Simulation summary

chalcopyrite cadmium tin diarsenide; LDA; V/N 27.3 Å3/atom
oxygen difluoride (OF₂) [I4₁/amd], at 1 GPa; HSE06+D3; ΔV/V0 -12.23 %
NiPt₅Co₂ [I4/mmm]; PET-OMat-S (machine-learned potential); E_f -0.07 eV atom⁻¹
Mg₆Zr₂NbPb₃ [C2/m]; MS-B86bl; mean density of states in a window of roughly ±0.4 eV centred on EF 0.537 states/eV per atom
ZnRh2 [Fd-3m]; HSE06; bulk modulus K 186 GPa
Mg₄Zn₃Ga [P4/mmm]; SevenNet-l3i5 (machine-learned potential); bulk modulus K 48 GPa
TiPd₂Sb [P4/mmm]; HSE06; mean density of states in a window of roughly ±0.2 eV centred on EF 0.371 states/eV per atom; ⟨vF⟩ 4.353 10⁵ m/s; Voigt–Reuss–Hill shear modulus 53.52 GPa; Young's modulus E in the Hill approximation 144.4 GPa; C11 216.9 GPa; C12 146.0 GPa
BeO [P42/mnm], -1% biaxial strain in the (110) plane; G0W0+BSE; Eb^exc of the direct-exciton ground state 0.743 eV; index of refraction n at a wavelength of 589 nm accounting for electron-hole attraction 1.704 [lab value: unstrained BeO (bromellite, P63mc): refractive index = 1.725; unstrained BeO (wurtzite, P63mc): exciton binding energy = 175 meV]
CuZn2AlS4 [I-4]; AM05; V/N 18.7 Å3/atom
B20 PtAl, -0.8% biaxial strain in the (111) plane; HSE06; calculated band-gap energy 0.00 eV [lab value: unstrained PtAl (P213): band gap = 0 eV (a metal, no gap)]
AgCuF₆ [R3̄]; PBEsol; E_f -1.18 eV atom⁻¹
La₅NaS₈ [I4̄]; PBEsol; Voigt–Reuss–Hill shear modulus 38.63 GPa; Young's modulus E in the Hill approximation 98.53 GPa; C11 134.5 GPa; C12 36.70 GPa; C13 44.60 GPa
InGa3P2As2 [P3m1], at 1 GPa; LDA; V/N 21.8 Å3/atom
In4BSb5 [Imm2], +0.5% biaxial strain in the (001) plane; rMS-RPBEl; mean density of states in a window of roughly ±0.2 eV centred on EF 0.046 states/eV per atom
YBiCu₂O₄ [P6̄m2], 2 + 2 superlattice; HSE06; median optical transition energy E_med 7.198 eV
RuCoAl₂ [Cmmm]; PBEsol; bulk modulus K 204 GPa
RbRhSe2 [R3m]; vdW-DF2; V/N 27.2 Å3/atom
γ-TiCu [P4/nmm], +2.4% biaxial strain in the (100) plane; r²SCAN; mean density of states in a window of roughly ±0.2 eV centred on EF 0.594 states/eV per atom; ⟨vF⟩ 3.921 10⁵ m/s; strain energy 8.509 meV atom⁻¹; average in-plane stress (tensile positive) 3.890 GPa
Mo [R-3m]; HSE06; calculated band-gap energy 0.00 eV [lab value: Mo (Im-3m): band gap = 0 eV (a metal, no gap)]
Ca₂AuMg [P4/mmm], on the lattice of Ca2AuAg; OFR2; mean density of states in a window of roughly ±0.2 eV centred on EF 0.756 states/eV per atom; ⟨vF⟩ 4.967 10⁵ m/s
ZrGe [Cmcm], +3% biaxial strain in the (001) plane; PET-OMAD-S (machine-learned potential); V/N 18.9 Å3/atom
MgSnPAs [I2₁2₁2₁]; GLLB-SC; electron effective mass m* 0.14 mₑ
CaCu₂In [P4/mmm]; r²SCAN (remark: without LO-TO splitting); maximum zone-center phonon frequency (no LO-TO splitting) 228 cm⁻¹
CdPbSSe [P6̄m2]; LDA (VWN); calculated minimum direct band gap 0.509 eV